Calculated properties

Compound & Symmetry & Case & Theory & Result & experiment \\
\hline
tetragonal Ir₃MoTi₂Hf₂ & I4̄m2 & - & PET-MAD-S 1.6 (machine-learned potential) & elastic tensor component C44 81.09 GPa; Hill-averaged Poisson ratio 0.326; polycrystalline P-wave velocity 4.506 km/s; shear sound speed (polycrystalline) 2.292 km/s; Debye temperature from elastic constants 301.8 K & - \\
hexagonal Sb₂O₃ & P6₃mc & at 8 GPa & DFT-PBEsol & average volume per atom 13 Å³ per atom & Sb2O3 (Fd-3m) at ambient pressure: volume 17.34 Å³/atom (diffraction) \\
monoclinic InAuNi₄ & C2/m & at 5 GPa & DFT-r2SCAN & longest Au bond length in the first coordination shell 2.720 Å; relative volume change -2.598 % & - \\
cubic Ta₃Ba₄NaO₁₂ & Im3̄m & - & r2SCAN+rVV10 & average volume per atom 14 Å³ per atom & - \\